Simulation summary

CaCd2P2 (P-3m1), +2% biaxial strain in the (0001) plane
functional: GW (G0W0 from PBE)
theoretical smallest direct gap: 1.315 eV
experiment: unstrained CaCd2P2 (P-3m1): band gap = 1.58 eV (powder, photoluminescence)

C6H10F6N2Si (P2/c, #13), at 8 gigapascals
functional: HSE06+D3
theoretical smallest direct gap: 4.980 eV
hole mass (harmonic mean over directions): 3.057 m_e

TlPbBr3 (Pnma)
functional: r2SCAN0
theoretical smallest direct gap: 4.473 eV

TiO2 (P63/mmc, #194), at 2 gigapascals
functional: r2SCANh
theoretical smallest direct gap: 4.739 eV
experiment: TiO2 (anatase, I41/amd) at ambient pressure: smallest direct gap = 3.98 eV (experiment quoted from earlier work)

SrCaZnP2 (Cmc21)
functional: vdW-DF
theoretical smallest direct gap: 1.293 eV

FeRb2O4 (Cmcm, #63), magnetic moments reversed on every other (001) plane
functional: HSE06
theoretical smallest direct gap: 3.413 eV
largest spin moment on one atom: 1.557 μB

Ba2Ca2Zn2AsPBi2 (Cm, #8), at 6 gigapascals
functional: MN12-SX
theoretical smallest direct gap: 0.900 eV

SrBaTe2 (P4/mmm, #123)
functional: TPSSh
theoretical smallest direct gap: 2.268 eV

GeGaSbSe (P3m1, #156)
functional: revPBE0
theoretical smallest direct gap: 1.312 eV

In3GaN4 (I-42m)
functional: GGA-PBEsol
remark: doubtful: the gap is so narrow that the bands may be crossed or inverted
theoretical smallest direct gap: 0.019 eV

Ge4SnSe2Te3 (R3m, #160)
functional: LDA
theoretical smallest direct gap: 0.627 eV

GaHg2CuTe4 (I-42m, #121)
functional: r2SCANh
theoretical smallest direct gap: 0.513 eV

Pb4SSe2Te (F222, #22), +3% (110) biaxial strain, out-of-plane dimension fixed
functional: GGA-PBEsol
remark: doubtful: it relaxed to a cell whose proportions differ from the given one's by over 8%
theoretical smallest direct gap: 0.114 eV

YBiCu2Te4 (P2/m)
functional: r²SCAN
theoretical smallest direct gap: 1.364 eV

BaCuSeF (P4/nmm), on the lattice of BaCuTeF
functional: r2SCAN+D3(BJ)
theoretical smallest direct gap: 1.550 eV
experiment: BaCuSeF (P4/nmm): band gap = 3.0 eV (298 K, bulk sample, undoped)

GaAlP2Te4Se4 (P1, #1), uniaxial strain ∥ [100]: +1%, transverse dimensions constant
functional: HSE06
theoretical smallest direct gap: 1.512 eV
hole mass (harmonic mean over directions): 0.736 m_e
energy relative to the unstrained cell: 0.469 meV/atom
uniaxial stress, positive in tension: 0.495 GPa